Calculated properties

Formula  Symmetry  Method  Volume per atom [Å3/atom]  experiment
NaLiH2  P4/mmm  GGA-PBEsol  11.1  -
InMo  Pm-3m  PET-MAD-S 1.6 (machine-learned potential)  18.0  -
trigonal Te  -  GGA-PBE  34.7  volume = 33.94 Å³/atom (diffraction)
CaAl2Ga2O7  P-1  MACE-MPA-0+D3(BJ) (machine-learned potential)  13.1  -
Bi4SeTe5  P2/m  PBE+D3(BJ)  32.8  -
TaAsP  C2/m  r²SCAN  17.1  -
fluorite-type NiSi2  -  GGA-PBE  13.4  volume = 13.17 Å³/atom (diffraction)
InScO3  R-3  GGA-PBEsol  12.2  -